Simulation summary

| formula | symmetry | system | functional | frequency of the lowest Γ-point optical mode (negative values denote imaginary frequencies) [cm^-1] | mean κ_lat (T = 300 K) [W/(m·K)] | phonon thermal conductivity κph in the plane normal to c at 300 K [W/(m·K)] | κL,c(300 K) [W/(m·K)] | isotropic average of the lattice thermal conductivity tensor at 300 K in the absence of isotopic disorder [W/(m·K)] | experimental value |
|---|---|---|---|---|---|---|---|---|---|
| A-type Y2O3 | P-3m1 | +1.5% uniaxial strain along [1-100] | PBEsol | 139.6 | 5.551 | 5.541 | 5.571 | 5.553 | unstrained Y2O3 (Ia-3): thermal conductivity = 12.8 W/(m K) (295 K); unstrained Y2O3 (cubic, Ia-3): thermal conductivity = 14 W/(m K) (polycrystal, 300 K) |